DFT results

TaNbC2 (P-6m2) / PBE / a-axis lattice constant 3.055 Å / c 5.755 Å / crystallographic density Dx 10.63 g/cm3 / average distance from each atom to its closest neighbor 2.274 Å
Cd3ZnSe3Te (P3m1, No. 156) / PBEsol / a-axis lattice constant 4.300 Å / c 14.08 Å / crystallographic density Dx 5.652 g/cm3 / average distance from each atom to its closest neighbor 2.589 Å
RbLaSn2S6 (P4/mmm, No. 123) / PBEsol / a-axis lattice constant 4.910 Å / c 10.20 Å / crystallographic density Dx 4.418 g/cm3 / average distance from each atom to its closest neighbor 2.687 Å
Nd2Fe3Si2 (P21/c, No. 14) / PBE / a-axis lattice constant 7.259 Å / lattice parameter b 5.713 Å / c 12.58 Å / angle β between the conventional lattice vectors a and c 91.00 deg
LuFe2O4 (R-3m, No. 166), ferromagnetic / PBEsol / a-axis lattice constant 3.428 Å / c 24.69 Å / crystallographic density Dx 6.952 g/cm3 / average distance from each atom to its closest neighbor 2.002 Å [observed: LuFe2O4 (rhombohedral layered, R-3m): a = 3.44, c = 25.3 Å (300 K, hexagonal setting, diffraction)]
HfGe3O8 (Cmmm, No. 65) / r2SCAN / a-axis lattice constant 6.327 Å / lattice parameter b 6.452 Å / c 5.950 Å / crystallographic density Dx 7.169 g/cm3 / average distance from each atom to its closest neighbor 1.911 Å / d_min(Ge–first shell) 1.883 Å
Sr2ZrSnO6 (I4/m, No. 87), +1.6% uniaxial deformation along [001] / PBEsol / a-axis lattice constant 5.694 Å / c 8.391 Å / crystallographic density Dx 5.874 g/cm3 / average distance from each atom to its closest neighbor 2.176 Å / d_min(Sn–first shell) 2.055 Å / distance from tin to the furthest atom in its first coordination sphere 2.095 Å
Sc2In2AlN5 (R3m, No. 160), -1.2% biaxial strain parallel to (0001) / PBEsol / a-axis lattice constant 3.123 Å / c 38.88 Å / crystallographic density Dx 6.317 g/cm3 / average distance from each atom to its closest neighbor 2.199 Å / d_min(In–first shell) 2.271 Å / distance from indium to the furthest atom in its first coordination sphere 2.309 Å
FeCoB2 (Amm2, No. 38), -1% uniaxial deformation along [100] / PBE / a-axis lattice constant 2.972 Å / lattice parameter b 2.883 Å / c 7.331 Å / crystallographic density Dx 7.212 g/cm3 / average distance from each atom to its closest neighbor 1.965 Å / d_min(B–first shell) 1.826 Å
CdZnO2 (P-4m2), -2.4% biaxial strain in the (001) plane / PBEsol / a-axis lattice constant 3.285 Å / c 5.083 Å / crystallographic density Dx 6.351 g/cm3 / average distance from each atom to its closest neighbor 2.029 Å / d_min(O–first shell) 1.977 Å / distance from oxygen to the furthest atom in its first coordination sphere 2.186 Å
Mn6Ga2CN (P4/mmm, No. 123), -0.75% uniaxial deformation along [001] / PBE / a-axis lattice constant 3.796 Å / c 7.525 Å / crystallographic density Dx 7.581 g/cm3 / average distance from each atom to its closest neighbor 2.040 Å / d_min(Mn–first shell) 1.866 Å / distance from manganese to the furthest atom in its first coordination sphere 1.898 Å
Au5Sb (R32, No. 155), -1.6% biaxial strain parallel to (0001) / PBEsol / a-axis lattice constant 5.102 Å / c 14.35 Å / crystallographic density Dx 17.04 g/cm3 / average distance from each atom to its closest neighbor 2.900 Å / out-of-plane strain normal to (0001) 2.390 %
monoclinic Ni4B3, +3% biaxial strain parallel to (100) / PBE / a-axis lattice constant 6.236 Å / lattice parameter b 5.041 Å / c 8.082 Å / crystallographic density Dx 7.137 g/cm3 / average distance from each atom to its closest neighbor 2.000 Å / d_min(B–first shell) 1.878 Å [observed: Ni4B3 (C2/c): a = 6.428, b = 4.88, c = 7.819 Å (crystal structure refinement, on the paper's own axes); unstrained Ni4B3 (monoclinic, C2/c): density 7.43 g/cm³ (theoretical density from lattice)]
Zn4SbB3O10 (Cm, No. 8), +3% uniaxial deformation along [100] / PBE / a-axis lattice constant 8.241 Å / lattice parameter b 16.28 Å / c 3.380 Å / crystallographic density Dx 4.388 g/cm3 / average distance from each atom to its closest neighbor 1.592 Å / d_min(B–first shell) 1.378 Å
Fe3Nb4O12F2 (R-3m, No. 166) / PBE+U / a-axis lattice constant 7.408 Å / c 17.77 Å
MgZnO2 (P3m1, No. 156), -2% uniaxial deformation along [0001] / PBEsol / a-axis lattice constant 3.289 Å / c 5.027 Å / crystallographic density Dx 4.291 g/cm3 / average distance from each atom to its closest neighbor 1.972 Å / d_min(O–first shell) 1.964 Å / distance from oxygen to the furthest atom in its first coordination sphere 1.987 Å
Hf9WCr3As (P63/mmc, No. 194) / PBE / a-axis lattice constant 8.614 Å / c 8.394 Å
WTiMo2Te8 (Pm) / PBE+D3(BJ) / a-axis lattice constant 6.413 Å / lattice parameter b 3.463 Å / c 13.11 Å / crystallographic density Dx 8.258 g/cm3 / average distance from each atom to its closest neighbor 2.733 Å / angle β between the conventional lattice vectors a and c 94.13 deg
Sr3Hf3Al16 (C2/m, No. 12) / PBE / a-axis lattice constant 27.86 Å / lattice parameter b 4.491 Å / c 7.309 Å / crystallographic density Dx 4.488 g/cm3 / average distance from each atom to its closest neighbor 2.733 Å / angle β between the conventional lattice vectors a and c 95.60 deg
MgAl2HfO6 (P4/mmm), at 6 GPa / PBE / a-axis lattice constant 3.591 Å / c 7.300 Å / crystallographic density Dx 6.221 g/cm3 / average distance from each atom to its closest neighbor 1.946 Å / average nearest-neighbor distance at the 12-coordinate Mg site 2.648 Å
BaGdAuSe3 (Cmcm, No. 63) / PBE+U / a-axis lattice constant 4.276 Å / lattice parameter b 14.30 Å / c 10.85 Å [observed: a = 4.212, b = 14.036, c = 10.657 Å (diffraction, on the paper's own axes)]
orthorhombic perovskite barium metatitanate, +4.5% uniaxial deformation along [100] / PBE / a-axis lattice constant 4.159 Å / lattice parameter b 5.682 Å / c 5.710 Å / crystallographic density Dx 5.739 g/cm3 / average distance from each atom to its closest neighbor 2.089 Å / d_min(Ti–first shell) 1.860 Å [observed: BaTiO3 (Amm2): a = 3.99, b = 5.669, c = 5.682 Å (diffraction, on the paper's own axes); unstrained BaTiO3 (perovskite, P4mm): density 6 g/cm³ (approximate)]
HgZnS2 (P2, No. 3) / PBEsol / a-axis lattice constant 6.815 Å / lattice parameter b 3.893 Å / c 8.955 Å / crystallographic density Dx 6.922 g/cm3 / average distance from each atom to its closest neighbor 2.378 Å / angle β between the conventional lattice vectors a and c 90.09 deg
Ti2Ni (Fd-3m, No. 227) / PBEsol (remark: doubtful: the cell may not be fully relaxed) / a-axis lattice constant 11.14 Å / crystallographic density Dx 5.931 g/cm3 / average distance from each atom to its closest neighbor 2.504 Å / d_min(Ni–first shell) 2.448 Å / distance from nickel to the furthest atom in its first coordination sphere 2.861 Å [observed: a = 11.319 Å (X-ray and neutron powder diffraction)]
Ba2LaNbO6 (C2/m, No. 12), -2% biaxial strain parallel to (100) / PBEsol / a-axis lattice constant 10.46 Å / lattice parameter b 5.933 Å / c 6.022 Å / crystallographic density Dx 6.438 g/cm3 / average distance from each atom to its closest neighbor 2.154 Å / d_min(La–first shell) 2.316 Å
TaNb2N3 (P-3m1, No. 164) / r2SCAN / a-axis lattice constant 3.123 Å / c 7.622 Å / crystallographic density Dx 10.55 g/cm3 / average distance from each atom to its closest neighbor 2.194 Å / d_min(Nb–first shell) 2.214 Å / distance from niobium to the furthest atom in its first coordination sphere 2.228 Å
Ti2NiCu (P21/m, No. 11), +1.5% uniaxial deformation along [001] / LDA / a-axis lattice constant 6.033 Å / lattice parameter b 2.995 Å / c 6.490 Å / crystallographic density Dx 6.928 g/cm3 / average distance from each atom to its closest neighbor 2.473 Å / d_min(Cu–first shell) 2.492 Å
Pb4Nb2O9 (P-3m1, No. 164) / r2SCAN / a-axis lattice constant 5.829 Å / c 8.124 Å / crystallographic density Dx 8.049 g/cm3 / average distance from each atom to its closest neighbor 2.118 Å / d_min(Nb–first shell) 1.852 Å / distance from niobium to the furthest atom in its first coordination sphere 1.852 Å
elemental selenium (C2/m, No. 12) / r2SCAN / a-axis lattice constant 6.943 Å / lattice parameter b 3.815 Å / c 5.198 Å / crystallographic density Dx 5.721 g/cm3 / average distance from each atom to its closest neighbor 2.642 Å / angle β between the conventional lattice vectors a and c 92.56 deg [observed: Se (phase not stated): density 4.79 g/cm³ (at STP)]
PtCoO2 (R-3m, No. 166), -1.5% biaxial strain parallel to (0001) / PBE / a-axis lattice constant 2.810 Å / c 18.05 Å / crystallographic density Dx 11.54 g/cm3 / average distance from each atom to its closest neighbor 1.930 Å / d_min(Co–first shell) 1.902 Å / distance from cobalt to the furthest atom in its first coordination sphere 1.902 Å [observed: unstrained PtCoO2 (delafossite, R-3m): a = 2.82, c = 17.8 Å]
GaAl2N3 (P3m1, No. 156), +3% uniaxial deformation along [0001] / PBEsol / a-axis lattice constant 3.110 Å / c 7.880 Å / crystallographic density Dx 4.168 g/cm3 / average distance from each atom to its closest neighbor 1.917 Å / d_min(Al–first shell) 1.908 Å / distance from aluminum to the furthest atom in its first coordination sphere 1.933 Å
Nb6Mn16Ge7 (Fm-3m, No. 225) / PBE / a-axis lattice constant 11.59 Å